Calculated properties

- In2Ga2P3Sb (Cm): SevenNet-0 (machine-learned potential) average volume per atom 25.6 Å³/atom
- Au9Zn2 (C2/m): vdW-DF3-opt2 near-Fermi-level density of states (DOS, window half-width ≈ 0.4 eV) 0.282 states/eV per atom
- Hf2Ir2Zn intermetallic (#127): TM calculated E_gap 0.00 eV
- SnGe3S2Te2 (#166): SCAN+rVV10 (remark: doubtful: it includes the strain energy of another functional's geometry) formation enthalpy -0.17 eV per atom
- sodium copper vanadium sulfide NaCu2VS4 (#111), +2.4% uniaxial strain along [110]: SevenNet-l3i5 (machine-learned potential) energy difference ΔE with respect to the unstrained lattice 1.587 meV per atom, tension-positive uniaxial stress 0.864 GPa
- NbNi2 intermetallic (#71): PBEsol near-Fermi-level density of states (DOS, window half-width ≈ 0.2 eV) 0.730 states/eV per atom, mean magnitude of the group velocity on the Fermi surface 3.954 10⁵ m/s, G_VRH 68.19 GPa, Hill Young's modulus E_H 185.4 GPa, ν_H 0.359, longitudinal wave velocity of the polycrystalline aggregate 5.804 km/s
- ordered GaSb0.25As0.75 (#8), -1.5% uniaxial strain along [001]: N12 average volume per atom 23.8 Å³/atom
- MnCo4Al5 (P4/mmm), +1.5% uniaxial strain along [100], other dimensions held: PBEsol near-Fermi-level density of states (DOS, window half-width ≈ 0.2 eV) 0.489 states/eV per atom, spin polarization around the Fermi energy -19.93 %, maximum site-projected spin moment 1.954 μ_B, energy difference ΔE with respect to the unstrained lattice 2.405 meV per atom, tension-positive uniaxial stress 4.244 GPa
- Al4B3P3As4 (#160), +0.75% uniaxial strain along [0001]: MACE-MPA-0 (machine-learned potential) average volume per atom 18.5 Å³/atom
- C4H10N2O4 (#14): LDA (remark: doubtful) directionally averaged hole effective mass (harmonic mean) 3.058 m_e
- La2Cr2CSi2 (I4/mmm), at 6 GPa: BLYP near-Fermi-level density of states (DOS, window half-width ≈ 0.2 eV) 0.886 states/eV per atom
- BaScO6I (#149): PBEsol (remark: doubtful) directionally averaged hole effective mass (harmonic mean) 1.527 m_e
- cesium cadmium antimonide CsCdSb (#186): MACE-MPA-0 (machine-learned potential) (remark: without LO-TO splitting) highest phonon wavenumber at q = 0 (without LO–TO splitting) 144 cm⁻¹
- Hf2FePb intermetallic (#63): MACE-MPA-0 (machine-learned potential) bulk modulus B 95 GPa
- 3R-CuCNS, +0.8% uniaxial strain along [11-20]: GLLB-SC calculated minimum direct band gap 4.230 eV; vs experimental value: CuCNS (rhombohedral beta-CuCNS, R3m): smallest direct gap = 3.84 eV (film, UV-vis absorption)
- SiC (carborundum) (#156): GFN1-xTB (tight binding) electron band mass 0.60 m_e; vs experimental value: SiC (phase not stated): electron mass = 0.6 m_e (mean value)